Simulation summary

lithium copper selenide (LiCuSe) [P4/nmm, #129] by r²SCAN => mass per unit volume 4.99 g/cm³, E_hull (compound itself excluded from the hull) 79 meV/atom, atomisation energy per atom 3.38 eV per atom
Ga2SnO4Cl2 [C2/m] by r²SCAN+rVV10 => formation energy from the elements -1.79 eV per atom
lanthanum ruthenium silicide (LaRuSi) [P4/nmm, #129] by r²SCAN+rVV10 => average volume per atom 21.2 Å³ per atom; vs lab value: volume 20.92 Å³/atom (diffraction)
cobalt aluminum oxide (CoAl3O6) [P2, #3], (11-1) surface, spin polarization neglected by r²SCAN => surface energy σ 1.93 J/m^2
lanthanum ruthenium germanide (LaRuGe3) [I4mm, #107], (101) surface by r²SCAN => surface energy σ 1.29 J/m^2
Na4SiO4 [Cmcm, #63] by r²SCAN => average volume per atom 12.7 Å³ per atom; vs lab value: Na4SiO4 (P-1): volume 12.71 Å³/atom (diffraction)
TiTaWB6 [R3m] by r²SCAN => magnetic moment 0.00 μB per atom
AlSiAsSe [P-3m1, #164] by HSE06+D3 => average volume per atom 22.6 Å³ per atom
Mg-Au compound Mg2Au [Pnma, #62], (201) surface by r²SCAN => surface energy σ 0.95 J/m^2
Cs-Sr-Pd compound CsSrPd4 [F-43m, #216] by r²SCAN => magnetic moment 0.00 μB per atom
Al2GeTe4 [R-3m, #166] by r²SCAN+rVV10 => magnetic moment 0.00 μB per atom
lanthanum rhodium aluminum germanide (LaRh6AlGe3) [P-6m2, #187] by r²SCAN => magnetic moment 0.00 μB per atom